DFT results

compound	space group	system	theory	remark	result	experiment
half-Heusler LiMgBi	-	-	MACE-MPA-0 (machine-learned potential)	without LO-TO splitting	ω_max(Γ) 233 1/cm	-
TaW	Cmmm	-	PET-MAD-S 1.6 (machine-learned potential)	-	min. optical phonon freq. at Γ (imag. as negative) 123.3 1/cm	-
InGa3Se3S	P3m1	under uniaxial strain of +4.5% in the [1-100] direction	PBE+D3(BJ)	-	min. optical phonon freq. at Γ (imag. as negative) 19.40 1/cm	-
W2S3Se	-	sheet, +1.5% uniaxial strain along a shortest lattice vector, other dimensions held	PBE0@PBE	-	calculated band-gap energy 3.01 eV	-
Mo3WS8	Imm2	+2% biaxial strain in the (010) plane	HSE03	-	calculated direct band gap 1.631 eV	-
CoSnS3	R3c	spins ferromagnetic	rSCAN	doubtful: it includes the strain energy of another functional's geometry	formation energy -0.42 eV atom⁻¹	-
In3AlN4	R3m	+1.6% biaxial strain in the (0001) plane	CHGNet 0.3.0+D3(BJ) (machine-learned potential)	-	E(ε) − E(0) 3.961 meV atom⁻¹; average in-plane stress (tensile positive) 2.683 GPa	-
RuCo3Ge2Si2	Cm	-1% biaxial strain in the (001) plane	MACE-MPA-0 (machine-learned potential)	-	atomic volume 13.1 Å³/atom	-
CoNiCu2	P3m1	under biaxial strain of -0.8% in the (0001) plane	PET-OMat-S (machine-learned potential)	-	E(ε) − E(0) 1.619 meV atom⁻¹; average in-plane stress (tensile positive) -2.954 GPa	-
KSbO3	Fd-3m	-	PBEsol	-	density ρ 4.815 g/cm^3; mean nearest-neighbour (NN) spacing 2.125 Å; a-axis lattice constant 10.48 Å; smallest separation between any potassium atom and another atom 2.638 Å	-
MgCd3Zn4O8	P3m1	under biaxial strain of -2% in the (0001) plane	PBEsol	doubtful: the gap is so narrow that the bands may be inverted	harmonic average of the effective mass of holes over crystal directions 0.240 m_e	-
willemite-II Si3N4	-	under uniaxial strain of -1.5% in the [001] direction	MACE-MPA-0 (machine-learned potential)	-	atomic volume 9.7 Å³/atom	unstrained Si3N4 (P63/m): volume 10.39 Å³/atom (150 K, diffraction)